Simulation summary

We ran DFT (r2SCAN) on alpha-Sm2S3 (Pnma) (remark: 4f moments left out) and found that its net magnetic moment is 0.0 μB per atom.
When the (0 1 0) facet of wolframite-type magnesium tungsten oxide (against: Si) is calculated with band alignment (HSE06, as a correction to r2SCAN+rVV10), the barrier for electrons from silicon by HSE06 is 1.17 eV, the barrier for holes from silicon by HSE06 is 2.56 eV and the limiting barrier from silicon by HSE06 is 1.17 eV.
We ran r2SCAN+U+rVV10 on the (100) surface of BiGaO3 (Pnma) (against: CdTe) and found that its semilocal ionisation energy is 5.95 eV and its semilocal electron affinity is 2.59 eV.
When rhombohedral cadmium titanium oxide is calculated with hybrid DFT (HSE06), the calculated band gap is 4.6 eV. When CdTiO3 (R-3) is measured, the band gap is 4.03 eV (film, 174.85 nm, UV-Vis transmission).
We ran r2SCAN+rVV10 on rhombohedral NaGaO2 (sodium gallate) (R-3m) and found that its bulk modulus is 141 GPa.
We ran DFT (r2SCAN) on Li2GeS3 (Cmc21) and found that its net magnetic moment is 0.0 μB per atom.
We ran hybrid DFT (HSE06) on tetragonal AgNa4Cl5 (I4/m) and found that its calculated band gap is 4.3 eV.
We ran r2SCAN+rVV10 on TaIrTe4 (Pmn21) and found that its bulk modulus is 38 GPa.
We ran DFT (PBEsol) on orthorhombic AlMgSc3 (Cmcm) and found that its volume is 21 Å³ per atom.
We ran hybrid DFT (HSE06) on monoclinic Cu31Ba16TlO32 (C2/m) and found that its formation energy is -1.4 eV per atom.
We ran the study of adsorption in HSE06 (starting from r2SCAN's structures) on the (11-1) surface of SnGe2O6 (C2/c) and found that its adsorption energy of CO by HSE06 is -1.27 eV.
We ran DFT (r2SCAN) on YAu3Zn2 (Pnma) and found that its net magnetic moment is 0.0 μB per atom.
When monoclinic Al2Ge2O7 (C2/c) is calculated with DFT (r2SCAN), the net magnetic moment is 0.0 μB per atom.
When double perovskite HoBa2SbO6 is calculated with DFT (r2SCAN) (remark: 4f moments left out), the net magnetic moment is 0.0 μB per atom.
When Mg3Pt2In (Fd-3m) is calculated with DFT (r2SCAN), the net magnetic moment is 0.0 μB per atom.
When tetragonal Cd2GeS4 (I-42m) (start: r²SCAN) is calculated with GW (G0W0 from r2SCAN), the calculated band gap is 3.4 eV.
We ran r2SCAN+rVV10 on tetragonal Al3Ru (P42/mnm) and found that its shear modulus is 73 GPa and its Young's modulus is 184 GPa.
We ran hybrid DFT (HSE06) on orthorhombic Ga4Ba5Se10 (Fmm2) and found that its calculated band gap is 2.9 eV.
When hexagonal ThBaN2 (P63/mmc) is calculated with DFT (r2SCAN), the formation energy is -1.4 eV per atom.
We ran HSE06+D3 on trigonal WSeS (tungsten sulfoselenide) (P-3m1) and found that its calculated least direct gap is 2.29 eV, its calculated band gap with spin-orbit coupling is 1.06 eV, its density is 9.16 g/cm³ and its energy above competing phases is 10 meV/atom. In the lab, WSeS (P3m1) shows an optical gap of 1.84 eV (film, 1 layer, photoluminescence band centre). In the lab, WSeS (alloy, P63/mmc) shows an optical gap of 1.77 eV (1 layer, micro-photoluminescence peak).
We ran r2SCAN+rVV10 on a neutral Te vacancy in Hg2GeTe4 (I-42m) and found that its change of the net moment by a vacancy is 0.00 μB.
We ran r2SCAN+rVV10 on a neutral Si vacancy in InSiTe3 (R-3) and found that its change of the net moment by a vacancy is 0.00 μB.
We ran r2SCANh on tetragonal ordered Zn2Sn0.125Si0.875O4 (I-4) and found that its volume is 11 Å³ per atom.
When rhombohedral AlCdSbS (R3m) is calculated with hybrid DFT (HSE06), the calculated band gap is 1.0 eV.
We ran r2SCAN+U, scaled to measurement on triclinic InZn3AgS5 (P1) and found that its energy of Mn²⁺'s emission from r2SCAN+U is 2.10 eV.
When the (112) surface of PdBe3 (I4/mmm) is calculated with DFT (r2SCAN) (remark: on (112)), the barrier to splitting gaseous H2O in r2SCAN is 0.00 eV.
When orthorhombic HgCu2SiS4 (Pmn21) is calculated with an optimally tuned hybrid (PBE-based), the tuned share of exact exchange at short range is 26.6 % and the spread of the Wannier function that it's tuned on is 0.63 Å².
We ran r2SCAN+rVV10 on Bi3O2S3 (Cmce) and found that its formation energy is -0.8 eV per atom.
We ran DFT (r2SCAN) on tetragonal Mg4Li10O9 (P42/nmc) and found that its electronic permittivity by r2SCAN is 2.80.
We ran DFT (r2SCAN) on the (10-14) facet of rhombohedral TiPrN2 (R-3m) and found that its adsorption energy of whole NH3 in r2SCAN is -0.71 eV.
We ran hybrid DFT (HSE06) on BaRh2B2 (I4/mmm) and found that its calculated band gap is 0.0 eV.
We ran r2SCAN+rVV10 on monoclinic WNa3N3 (Cc) and found that its bulk modulus is 59 GPa.